Calculated properties

SbGaN2 (No. 156) | PBE | density: 5.360 g/cm³ | mean distance to the nearest neighbour: 2.033 Å | lattice constant a: 3.264 Å | mean distance from the Sb site to its 4 nearest neighbours: 2.441 Å
Hf3Ta3C2N (No. 143) | r2SCAN | density: 14.08 g/cm³ | mean distance to the nearest neighbour: 2.203 Å | lattice constant a: 5.496 Å | lattice constant c: 5.031 Å | mean distance from the Hf site to its 3 nearest neighbours: 2.254 Å
ZrSi3O8 (C2/m) | PBE | density: 4.572 g/cm³ | mean distance to the nearest neighbour: 1.823 Å | lattice constant a: 8.643 Å | lattice constant b: 5.802 Å | lattice constant c: 4.401 Å | β of the conventional cell: 92.77 °
Pb5C4Ge (R3m) | rev-vdW-DF2 | density: 8.979 g/cm³ | mean distance to the nearest neighbour: 2.356 Å | lattice constant a: 3.860 Å | lattice constant c: 49.73 Å | mean distance from the Pb site to its first shell of neighbours: 2.340 Å
Cd2SSe (No. 166) | PBE | density: 6.260 g/cm³ | mean distance to the nearest neighbour: 2.796 Å | lattice constant a: 3.976 Å | lattice constant c: 19.52 Å | mean distance from the Cd site to its 6 nearest neighbours: 2.814 Å
half-Heusler FeTaSb | PBEsol | density: 11.66 g/cm³ | mean distance to the nearest neighbour: 2.550 Å | lattice constant a: 5.889 Å | mean distance from the Ta site to its 4 nearest neighbours: 2.550 Å [measured: a = 5.938 Å (cubic half-Heusler, ceramic, powder XRD)]
GaAlN2 (F-43m) | PBEsol | density: 4.741 g/cm³ | mean distance to the nearest neighbour: 1.908 Å | lattice constant a: 8.875 Å
boron antimonide (No. 216) | LDA | density: 6.302 g/cm³ | mean distance to the nearest neighbour: 2.247 Å | lattice constant a: 5.189 Å | mean distance from the Sb site to its 4 nearest neighbours: 2.247 Å
GaBa2SbO6 (No. 123) | PBE | density: 6.786 g/cm³ | mean distance to the nearest neighbour: 2.166 Å | lattice constant a: 4.058 Å | lattice constant c: 8.352 Å | mean distance from the Sb site to its 5 nearest neighbours: 2.008 Å
MnCrSb2 (No. 164) | PBE | density: 7.267 g/cm³ | mean distance to the nearest neighbour: 2.728 Å | lattice constant a: 4.042 Å | lattice constant c: 5.659 Å | mean distance from the Sb site to its 6 nearest neighbours: 2.729 Å
Ag2ClBr (No. 38) | PBEsol | density: 6.495 g/cm³ | mean distance to the nearest neighbour: 2.742 Å | lattice constant a: 3.828 Å | lattice constant b: 3.751 Å | lattice constant c: 11.79 Å | mean distance from the Ag site to its first shell of neighbours: 2.921 Å
BiI3-type vanadium(III) bromide | rev-vdW-DF2 | density: 4.571 g/cm³ | mean distance to the nearest neighbour: 2.527 Å | lattice constant a: 6.338 Å | lattice constant c: 18.21 Å | mean distance from the V site to its 6 nearest neighbours: 2.528 Å [measured: density = 4.2 g/cm³ (BiI3 type, 298 K, pycnometer), a = 6.4, c = 18.53 Å (FeCl3 type, 298 K)]
In2PCl (No. 187) | rev-vdW-DF2 | density: 3.624 g/cm³ | mean distance to the nearest neighbour: 2.666 Å | lattice constant a: 4.181 Å | lattice constant c: 17.92 Å | mean distance from the In site to its 3 nearest neighbours: 2.666 Å
Cu9CoPt2 (No. 123) | PBEsol | density: 11.75 g/cm³ | mean distance to the nearest neighbour: 2.542 Å | lattice constant a: 3.656 Å | lattice constant c: 10.79 Å | mean distance from the Co site to its 12 nearest neighbours: 2.527 Å
Zn5Se2Te3 (No. 12) | r2SCAN | density: 6.591 g/cm³ | mean distance to the nearest neighbour: 2.654 Å | lattice constant a: 12.46 Å | lattice constant b: 5.568 Å | lattice constant c: 8.837 Å | β of the conventional cell: 134.5 °
TiZrHfN3 (No. 164), P-3m1 order with 0% unlike pairs | PBEsol | density: 9.179 g/cm³ | mean distance to the nearest neighbour: 2.197 Å | lattice constant a: 3.139 Å | lattice constant c: 15.25 Å